Computed values

With PBE, we obtain for U5Ge3Si [P63/mcm, No. 193] a volume per atom of 20.5 Å³ per atom. With r2SCAN+U, we obtain for MnCaO2 [I41/amd, No. 141] a volume per atom of 12.3 Å³ per atom. Calculations on Cs2NiF6 [Fm-3m] with r2SCAN+U yield a volume per atom of 19.6 Å³ per atom. With PBE, we obtain for orthorhombic BaBr2 a volume per atom of 35.5 Å³ per atom. Experimentally, it has a volume of 33.90 Å³/atom (diffraction).